DFT results

With r²SCAN, we obtain for CaSn2F6 (space group C2/c) a volume of 15.8 Å³/atom. As measured, CaSn2F6 (P-1) has a volume of 16.73 Å³/atom (diffraction).
With r²SCAN, we obtain for AuSn2S (space group R-3m) a unscreened plasma energy of free electrons of 6.32 eV, a least unscreened plasma energy over polarisations of 6.17 eV, a lowest plasmon of 11.88 eV, a plasmonic quality −ε1/ε2 at 633 nm of 0.30, a sunlight absorbed by an opaque piece of 31 % and a daylight through a 10 nm film of 15 %.
With r2SCAN+U shifted to the HSE06 gap, we obtain for Fe5Sb(PO4)6 (space group P1) a refractive index at long wavelengths of 1.78, an electronic permittivity of 3.16, a refractive index at 589 nm of 1.83, a birefringence at long wavelengths of 0.026, a birefringence at 589 nm of 0.028 and an onset of direct absorption at 1 per μm of 2.85 eV.
Calculations on NiAuZn6 (space group P4/mmm) with r²SCAN yield an interband ε2 (0.5 eV) of 67, an interband ε2 (0.75 eV) of 17, an interband ε2 (1 eV) of 9.0, an interband ε2 (1.25 eV) of 13, an interband ε2 (1.5 eV) of 20 and an interband ε2 (2 eV) of 20.
Calculations on WCrMn (space group Imma) with r²SCAN yield an elastic constant (C11) of 428 GPa, an elastic constant (C12) of 138 GPa, an elastic constant (C13) of 178 GPa, an elastic constant (C22) of 399 GPa, an elastic constant (C23) of 149 GPa and an elastic constant (C33) of 347 GPa.
With r²SCAN, we obtain for Au8Zn2Si (space group Cm) a formation energy of -0.07 eV/atom.
With r²SCAN, we obtain for BaRhSbO6 (space group P312) a shear modulus of 37.5 GPa, a Young's modulus of 99.4 GPa, a Poisson ratio of 0.32, a density of 5.48 g/cm³, a hydrostatic bulk modulus of 86.3 GPa and a universal anisotropy index of 1.3.
With r²SCAN, we obtain for PbYbF7 (space group P21) a distance to the next valence band of its spin of 0.00 eV and a distance to the valence top of the other spin of 0.99 eV.
With r²SCAN, we obtain for SrCaNi4Sn2 (space group P-6m2) a reflectance (450 nm) of 44 %, a reflectance (550 nm) of 47 %, a reflectance (633 nm) of 44 % and a reflectance (650 nm) of 46 %.
Calculations on Cu6MnTaS8 (space group P-4m2) with HSE yield a calculated band gap with spin-orbit coupling of 1.13 eV.
With HSE, we obtain for CuCm2(SO4)2(TeO3)2 (space group P-1) a calculated band gap of 4.36 eV.
Calculations on BiNi2InO6 (space group R3) with r2SCAN+U yield an electron mass (in the ab plane) of 0.32 m_e and an electron mass (along c) of 0.33 m_e.
With r²SCAN, we obtain for SrV2O6 (space group C222) a mean Bader charge (Sr) of 1.71 e, a mean Bader charge (V) of 2.26 e and a mean Bader charge (O) of -1.04 e.
Calculations on Sc4RhCu3 (space group Pmmm) with r²SCAN yield a bulk modulus of 107 GPa.
With r²SCAN, we obtain for AgPuS2 (space group P2_1/m) an energy above hull of 34 meV/atom, a cohesive energy of 4.37 eV/atom, a density of 6.97 g/cm³ and a formation energy with spin-orbit coupling of -1.343 eV/atom.
With HSE, we obtain for MnGaAlSe4 (space group I-4) a calculated least direct gap of 3.01 eV.